IrNiSi₄ (space group R-3m, #166) | MACE-MPA-0 (machine-learned potential) | mean atomic volume 14.6 A^3/atom
PbZnSe2 (space group P3m1) | rVV10 | mean atomic volume 30.7 A^3/atom
Li2AgAlN2 (space group Pmn21), at 6 GPa | PET-OMat-S (machine-learned potential) | mean atomic volume 10.1 A^3/atom
Sr2TiN2Br2 (space group I4/mmm), at 10 GPa | CHGNet 0.3.0 (machine-learned potential) | mean atomic volume 17.8 A^3/atom
PbSnS₂ (space group R-3m, #166) | MS2 | mean atomic volume 25.2 A^3/atom
Ti₂VC₂N (space group I4mm, #107) | PBEsol | mean atomic volume 9.3 A^3/atom
Mg3Cd4SeTe6 (space group Cm), +2% biaxial strain in the (001) plane | PBEsol+D3 | mean atomic volume 32.0 A^3/atom
NbWAsP₃ (space group Cm, #8), at 4 GPa | PBEsol | mean atomic volume 15.2 A^3/atom
TlPbBr₃ (space group Pm-3m, #221) | PBE | mean atomic volume 42.1 A^3/atom
CuTlAl (space group Fmmm, #69) | PBEsol | mean atomic volume 19.1 A^3/atom
ordered GeSe₀.₅Te₀.₅ (space group R-3m, #166) | PBE | mean atomic volume 25.2 A^3/atom
alpha-cristobalite GeO₂ (space group P4₁2₁2, #92), +1% uniaxial strain along [110] | LDA | mean atomic volume 13.0 A^3/atom; vs experiment: unstrained GeO2 (P42/mnm): volume 9.23 Å³/atom (diffraction)
ordered InSb₀.₅As₀.₅ (space group P-4m2, #115), P-4m2 order with 67% unlike pairs | PET-OMAD-S+D3(BJ) (machine-learned potential) | mean atomic volume 30.3 A^3/atom
TeO3 (space group R-3c), -1.5% biaxial strain in the (0001) plane | SevenNet-0 (machine-learned potential) | mean atomic volume 11.8 A^3/atom; vs experiment: unstrained TeO3 (R-3c): volume 11.27 Å³/atom (diffraction)
BaSe₂ (space group I4/mmm, #139) | r2SCAN | mean atomic volume 33.9 A^3/atom; vs experiment: BaSe2 (C2/c): volume 33.10 Å³/atom (diffraction)
Sr₂TiNbO₆ (space group P4/mmm, #123), -1.5% uniaxial strain along [100] | SevenNet-0 (machine-learned potential) | mean atomic volume 12.9 A^3/atom
WAl₅ (space group P6₃22, #182) | MACE-MPA-0 (machine-learned potential) | mean atomic volume 15.1 A^3/atom
IrNi₃Si₄ (space group Pm, #6), +2% biaxial strain in the (100) plane | GFN1-xTB (tight binding) (remark: doubtful: it relaxed to a cell whose proportions differ from the given one's by over 8%) | mean atomic volume 14.5 A^3/atom
Pb₄C₃Ge (space group P-4m2, #115) | PBEsol | mean atomic volume 21.5 A^3/atom
ordered Ge₀.₇₅Si₀.₂₅O₂ (space group Cmmm, #65) | PBE | mean atomic volume 9.3 A^3/atom
MgMnSe₂ (space group P-4m2, #115) | r²SCAN+rVV10 | mean atomic volume 25.3 A^3/atom
W₂SnS₆ (space group P3m1, #156) | LDA | mean atomic volume 18.3 A^3/atom
SnGeSi10 (space group Cm), -3% biaxial strain in the (100) plane | r2SCAN | mean atomic volume 20.3 A^3/atom
BaNi₂As₂O₈ (space group R-3, #148) | PBE+U | mean atomic volume 13.4 A^3/atom; vs experiment: volume 12.82 Å³/atom (diffraction)
Hf₄Sn₂SiGeO₁₆ (space group P-4m2, #115), +1.6% uniaxial strain along [110] | r2SCAN | mean atomic volume 12.1 A^3/atom
WC (space group Cmcm, #63) | PBEsol | mean atomic volume 11.0 A^3/atom; vs experiment: WC (P-6m2): volume 10.38 Å³/atom (diffraction)
La₂RuTiO₆ (space group Fm-3m, #225) | PET-OMat-S (machine-learned potential) | mean atomic volume 12.4 A^3/atom
D022 VAl₃, +3.6% biaxial strain in the (001) plane | PBEsol | mean atomic volume 15.3 A^3/atom
Au₃Cd (space group Fm-3m, #225) | PET-OMat-S (machine-learned potential) | mean atomic volume 18.7 A^3/atom; vs experiment: Au3Cd (P4/mmm): volume 17.46 Å³/atom (diffraction)
Nb₃WO₈ (space group C2/m, #12), -1.5% biaxial strain in the (001) plane | PBEsol | mean atomic volume 11.3 A^3/atom
Na₃TaNb₂O₉ (space group P-3m1, #164), +3% biaxial strain in the (0001) plane | PBE | mean atomic volume 13.0 A^3/atom
ordered Ga₀.₅Al₀.₅As (space group Cm, #8), -1.6% biaxial strain in the (100) plane | GFN1-xTB (tight binding) | mean atomic volume 22.3 A^3/atom